How well do first-principles methods describe BiSeI (Pnma)?

Density. Calculations give 6.91 g/cm³ with r²SCAN+D3, 6.098 g/cm³ with PBE, 7.09 g/cm³ with HSEsol, 6.97 g/cm³ with rev-vdW-DF2, 7.197 g/cm³ with PBE+D3(BJ), 7.507 g/cm³ with LDA, 6.548 g/cm³ with r2SCAN, 6.95 g/cm³ with r²SCAN+rVV10, 7.01 g/cm³ with optB86b-vdW, 6.92 g/cm³ with r²SCAN+D3(BJ), 7.06 g/cm³ with vdW-DF3-opt2, 7.53 g/cm³ with HSE06+D3 and 6.82 g/cm³ with r²SCAN+D4. Measurements give 7.16 g/cm³ (298 K, X-ray).

Volume. Calculations give 30.51 Å³/atom with LDA, 35.23 Å³/atom with HSE06, 33.18 Å³/atom with r²SCAN+D3(BJ), 31.99 Å³/atom with PBEsol, 36.25 Å³/atom with PBE0, 37.65 Å³/atom with PBE, 37.24 Å³/atom with LAK, 34.5 Å³/atom with SCAN, 35.07 Å³/atom with r2SCAN, 30.5 Å³/atom with CHGNet 0.3.0+D3(BJ) (machine-learned potential), 33.24 Å³/atom with r²SCAN+D3, 34.99 Å³/atom with PET-MAD-S 1.6 (machine-learned potential), 33.82 Å³/atom with MS2 and 30.93 Å³/atom with revPBE+D3. In the lab it is 32.34 Å³/atom (293 K, diffraction).

Formation energy. Calculations give -0.487 eV/atom with r²SCAN0, -0.517 eV/atom with PBEsol, -0.451 eV/atom with OFR2, -0.522 eV/atom with MACE-MPA-0 (machine-learned potential), -0.502 eV/atom with PET-OMAD-S (machine-learned potential), -0.409 eV/atom with rVV10, -0.493 eV/atom with PBE, -0.474 eV/atom with HSE06+D3, -0.42 eV/atom with vdW-DF3-opt2, -0.556 eV/atom with LDA, -0.459 eV/atom with HSEsol, -0.452 eV/atom with HSE06, -0.462 eV/atom with PBE0 and -0.492 eV/atom with r²SCAN+D4. Experiment gives -27.2 kcal/mol, or -0.393 eV/atom (formation enthalpy, vapour pressure measurement).